crystal, space group, case, functional, remark, result, expt.
tin disulfide, R-3m, "W_Sn (site 1 of 2), 1 in 12", PET-OMAD-S (machine-learned potential), doubtful: it includes the strain energy of another functional's geometry, substitution energy 0.06 eV, -
Hf2TiVO8, Pmmm, "neutral vanadium on the Hf site (site 2 of 2), 36-atom cell", r²SCAN, -, net spin moment of the cell 4 μB; largest spin moment on one atom 1.003 μB, -
Ti2Ru4PtAl3, R3m, -, PET-OMat-S (machine-learned potential), -, shear modulus (Hill average) 107.5 GPa; Young's modulus (Hill average) 274.2 GPa; elastic constant C11 344.0 GPa; elastic constant C12 132.8 GPa; elastic constant C13 136.1 GPa; elastic constant C33 338.1 GPa, -
strontium metavanadate, C2/m, -, DD-PBE0, -, theoretical widest gap near the Fermi level 4.476 eV; theoretical gap between filled and empty levels 4.476 eV, -
CuInW2O8, P2, "W_i⁰, 24-atom cell, from the pure elements", LDA, doubtful: it includes the strain energy of another functional's geometry, formation energy 2.14 eV, -
Cu3SbS4, Pmn21, -, r2SCAN+SOC, "doubtful: the average over energy may be far from the value at the Fermi level itself, and can even change the other way", density of states within about 0.4 eV of the Fermi level 0.208 states/eV per atom, -
InGa4N5, Imm2, "H_i⁰, 30-atom cell", HSE06, -, theoretical widest gap near the Fermi level 1.837 eV; theoretical gap between filled and empty levels 0.000 eV, "InGa4N5 (alloy, P63mc): band gap = 2.58 eV (film, 51 nm, band-edge photoluminescence peak)"
Al2Ge2O7, P21/m, "In_Ge (site 1 of 2), 1 in 8", vdW-DF, -, net spin moment of the cell 1 μB; largest spin moment on one atom 0.448 μB, -
(100) V4Al3 surface, I4/mmm, 6.2 Å film, GGA-PBEsol, -, work function 3.63 eV, -
Sn4SSe7, -, "Sb_Se (site 7 of 7) in a sheet, 1 in 21", GGA-PBEsol, -, theoretical gap between filled and empty levels 0.000 eV; theoretical widest gap near the Fermi level 0.272 eV, -
Sc6Pt4AlGa, C2/m, -, GGA-PBEsol, -, formation energy -1.02 eV per atom, -
vanadium pentoxide, Cc, "Va_O⁰ (site 5 of 5), 28-atom cell", LC-ωPBE, doubtful, theoretical widest gap near the Fermi level 7.342 eV, undoped V2O5 (Pmmn): band gap = 2.2 eV
Mg3Ga, Pm-3m, "(311) surface, 11.7 Å film", r²SCAN, -, surface energy 0.77 J/m², -
SrAl2As2, P63/mmc, -, r²SCAN, -, formation energy -0.83 eV per atom, -
(11-20) Ru2CoNi2Al3 surface, R3m, 8.2 Å film, HSE06, doubtful: it includes the strain energy of another functional's geometry, surface energy 2.08 J/m², -
Au3Zn, P-6m2, -, GGA-PBEsol, -, bulk modulus 156 GPa, -
Rb2MgCdF6, P4/mmm, "Bi_Cd, 1 in 4", r2SCAN+D3(BJ)-ATM, -, substitution energy 3.68 eV, -
(100) dinickel silicide surface, P4/nmm, 15.3 Å film, r²SCAN, -, work function 4.78 eV, Ni2Si (Pnma): work function = 4.9 eV
SrPtZn, P-62m, -, r2SCAN+SOC, -, formation energy -0.67 eV per atom, -
Ba4Ga2O, P21/m, -, LDA, -, density of states within about 0.4 eV of the Fermi level 0.736 states/eV per atom, -
Ba2YS3, -, "slab cut parallel to the (010) plane, about 13 Å thick (on the ordered crystal's own axes)", HSE06, -, theoretical band gap 0.00 eV, -
Mn2FeGe, F-43m, -, PET-OMat-S (machine-learned potential), -, bulk modulus 213 GPa, -
CoPt2Ni2Si4, P3m1, -, r²SCAN, -, volume 13.8 Å³ per atom, -
(001) SrPd4Si2 surface, P42/mnm, 9.4 Å film, LDA, doubtful, density of states within about 0.2 eV of the Fermi level 0.628 states/eV per atom, -